DFT results

Q: What does r2SCAN+U give for monoclinic Fe8Ge3O16 [Cm, #8]?
A: The enthalpy of formation is -1.70 eV atom⁻¹.

Q: What does HSEsol give for orthorhombic Cs2TiS3 [Cmcm, #63]?
A: The total magnetic moment per atom is 0.00 μB/atom.

Q: What does PBEsol+DMFT at 600 K give for BaFe2O4 [Ima2] (double counting: following, kelvin: 600)?
A: The magnetic-ion contribution to the states at the poorer edge of the DMFT gap (0 if there is no gap or a wide band sets it) is 41 %.

Task: estimate the r2SCANh result for tetragonal YBi2O4Cl [P4/mmm, #123].
Answer: computed Eg 2.48 eV
Experimentally, YBi2O4Cl (P4/mmm) has a band gap of 2.5 eV (powder, diffuse reflectance).

Task: estimate the a learned potential, on a structure that the potential relaxed and DFT didn't result for trigonal Li11BiO8 [P-3m1, #164].
Answer: V_MLIP (MLIP-relaxed geometry, not DFT-relaxed) 8.78 Å³/atom, energy of formation ΔEf from a machine-learned interatomic potential at the geometry optimized with that potential rather than DFT -1.911 eV atom⁻¹ and ΔE_MLIP vs. competing phases (MLIP-relaxed, not DFT-relaxed) 38 meV atom⁻¹

Task: estimate the DFT-r2SCAN result for orthorhombic Ti3ZnGa6 [Cmmm, #65].
Answer: total magnetic moment per atom 0.00 μB/atom

Q: What does r2SCAN+rVV10 give for monoclinic CuMg2GaS4 [Pc, #7]?
A: The mass per unit volume is 3.15 g/cm3, the formation energy with respect to competing phases is 49 meV atom⁻¹ and the cohesive energy Ec is 4.04 eV atom⁻¹.

Q: What does r2SCAN+rVV10 give for rhombohedral Tl4Sb2Te5 [R-3m, #166]?
A: The computed Eg is 0.00 eV.